Crystal; Space group; System; Functional; Remark; Result; experiment
Ni5CuP; P4/mmm; on the lattice of Pt5CuP; DFT (PBEsol); -; "DOS near EF (about ±0.2 eV) 1.577 states/eV per atom; spin polarization P close to the Fermi level -18.15 %; maximum local spin moment 0.163 μ_B"; -
Zn2AuCdY4; #25; +1.5% biaxial strain in the (100) plane; SevenNet-0 (machine-learned potential); -; average volume per atom 24.3 Å3/atom; -
CrTa2Ba3O9; #164; +2% uniaxial strain along [0001]; MN12-SX; -; maximum local spin moment 2.807 μ_B; -
W3N; #182; at 3 GPa; DFT (PBEsol); -; computed band gap 0.00 eV; -
Cu2ZnZrSe3Te; Cm; -; DFT (PBEsol); -; ΔEf -0.54 eV/atom; -
SrPt2AlGe; P4/nmm; on the lattice of SrPt2SnGe; DFT (PBEsol); -; DOS near EF (about ±0.2 eV) 0.573 states/eV per atom; -
Ga2NiCo3; #164; on the lattice of Rh3NiGa2; BEEF-vdW; -; magnetic moment per atom 0.59 μ_B/atom; -
neptunium monotelluride; #225; -; HSE06 hybrid DFT; -; average volume per atom 30.3 Å3/atom; -
Al4GaInSe6; #8; +3.38% shear strain between [010] and [001]; HSE06+D3; -; "average distance from each atom to its closest neighbor 2.447 Å; minimum first-shell coordination distance d_min of Ga 2.489 Å; maximum distance from Ga to its first-shell neighbors 2.507 Å"; -
Cu3SbSe4; I-42m; -; r2SCAN meta-GGA; -; "a 5.665 Å; c-axis lattice parameter 11.29 Å; density 5.758 g/cc; average distance from each atom to its closest neighbor 2.426 Å; minimum first-shell coordination distance d_min of Sb 2.610 Å; maximum distance from Sb to its first-shell neighbors 2.610 Å"; a = 5.654 Å, density 6 g/cm³ (298 K, pycnometric)
cubic potassium tantalate; -; -1% biaxial strain in the (110) plane; DFT (PBEsol); doubtful; hole conductivity effective mass (directional harmonic mean) 1.433 m₀; -
In3AuCa; #107; -; MACE-MPA-0 (machine-learned potential); -; average volume per atom 26.3 Å3/atom; -
Nb3B2; #127; -1.2% biaxial strain in the (001) plane; BEEF-vdW; -; DOS near EF (about ±0.2 eV) 0.273 states/eV per atom; -
PbCu2Zr; #194; -; MACE-MPA-0 (machine-learned potential); -; average volume per atom 17.9 Å3/atom; -
InPd2Mn; #225; -; r2SCAN meta-GGA; -; average volume per atom 16.2 Å3/atom; -
Au2NpGe2; #139; +0.75% uniaxial strain along [100]; HSE06 hybrid DFT; not the ground state; computed band gap 0.00 eV; -
La2TaN3O; Immm; -; MACE-MPA-0 (machine-learned potential); -; lowest ω_opt(Γ) (< 0 if imaginary) -92.71 cm^-1; -
Ge2Sn3ZnO6; #99; -; r2SCAN+rVV10; -; hole conductivity effective mass (directional harmonic mean) 1.262 m₀; -
SnAu4Ba; #216; -; PET-OMat-S (machine-learned potential); -; lowest ω_opt(Γ) (< 0 if imaginary) 29.08 cm^-1; -
Be2Si2P3As; #6; P1 order with 50% unlike pairs; PET-OMat-S+D3(BJ) (machine-learned potential); -; ΔEf -0.26 eV/atom; -
TeAsBr; P3m1; -; PET-MAD-S 1.6+D3(BJ) (machine-learned potential); -; average volume per atom 28.9 Å3/atom; -
BiLa2Te; #67; +0.75% biaxial strain in the (001) plane; PET-OMat-S (machine-learned potential); -; average volume per atom 35.8 Å3/atom; -
AlTiN2; #156; -; MACE-MPA-0 (machine-learned potential); doubtful: it relaxed to a cell whose proportions differ from the given one's by over 8%; average volume per atom 11.2 Å3/atom; -
Sc3Au2Ag; P4/mmm; -; HSE06 hybrid DFT; doubtful: it includes the strain energy of another functional's geometry; ΔEf -0.67 eV/atom; -